formula  symmetry  case  theory  remark  computed band gap [eV]  measured
IrPtCo6Si4  Pm  biaxially strained by -0.5% in the (001) plane  PBEsol+DMFT  -  0.00  -
W3Pb  Pm-3n  biaxially strained by +1.5% in the (111) plane  r²SCAN  -  0.00  -
Pb4GeS2Se3  R-3m  -  r2SCAN+rVV10  -  0.43  -
anatase-type SnO2  -  -  r²SCAN  -  2.29  SnO2 (rutile, P42/mnm): band gap = 3.7 eV
PtNb2Te6  C2/m  -  LDA  -  0.00  -
Ni9ZnSb2  P4/mmm  -  HSE  -  0.00  -
rhombohedral BiAlO3  R3c  biaxially strained by +1% in the (11-20) plane  r2SCAN+D4  -  3.48  -
Hg3SeTe2  I-4m2  -  MS2  -  0.00  -
NaLi2LaP2  P-3m1  -  LDA  -  0.68  -
Ge4SSe3  Pm  +2% uniaxial strain along [010]  GW (G0W0@PBE)  -  1.37  GeS0.25Se0.75 (alloy, Pnma): band gap = 1.27 eV (nanostructure, diffuse reflectance)
Nb4Ta3Mo2  P-3m1  -  LDA (VWN)  -  0.00  -
ScTa2Al4  I4/mmm  fixed ScTa2Ga4 cell  HSE  -  0.00  -
TaNbI6Br2  C2  -1.5% uniaxial strain along [010]  MN12-SX  -  0.89  -
ScInPbCl6  P312  under uniaxial strain of +1.5% in the [0001] direction  HSE  -  4.37  -
Tl2CdTe2  P21/m  -  N12-SX  -  0.49  -
Pt2SnGeSe2  P21  -  HSE  -  0.64  -
Cs2PbF2I4  I4/mmm  -  HSE  -  1.30  -
beta-GeTe  -  at 4 GPa  HSE  doubtful  0.26  GeTe (R3m) at ambient pressure: optical gap = 0.8 eV (crystalline, approximate absorption edge, probably Burstein-shifted above the true gap)
C14H16Cu2N8S4  P-1  at 0.5 GPa  r2SCAN+D3(BJ)  -  0.80  -
AuS2Cl  C2221  under uniaxial strain of -0.5% in the [100] direction  rev-vdW-DF2  -  0.99  -
Cu2CdGeTe4  Ama2  fixed Cu2CdSiTe4 cell  HSE  -  0.41  -
FeZn3O4  Amm2  spiral order, spins rotating in 120° steps  LDA  -  0.00  -
Sc2GeO4  R-3m  -  GGA-PBEsol  -  2.07  -
InGa3Te2Se2  Cm  uniaxial [010] strain of -3%, laterally clamped  r2SCAN+D3(BJ)  -  0.69  -
YAl3O6  R-3  -  HSE  -  6.92  -
In4NPSb2  R3m  biaxially strained by -3% in the (0001) plane  LDA  -  0.00  -
CsRbNiF5  Imm2  -  HSE  -  3.77  -
MgNi4Ga3  R-3m  at 8 GPa  SCAN+rVV10  -  0.00  -
SnGe  F-43m  -  WC  -  0.00  -
GaSCl  Amm2  biaxially strained by +1.5% in the (001) plane, cell otherwise fixed  HSE06+D3  -  3.77  -
Sr3CaCd4O8  Pm  on the lattice of Sr3CaZn4O8  HSE  -  2.09  -
Na2HgSnCl6  R3  -  r²SCAN  -  1.98  -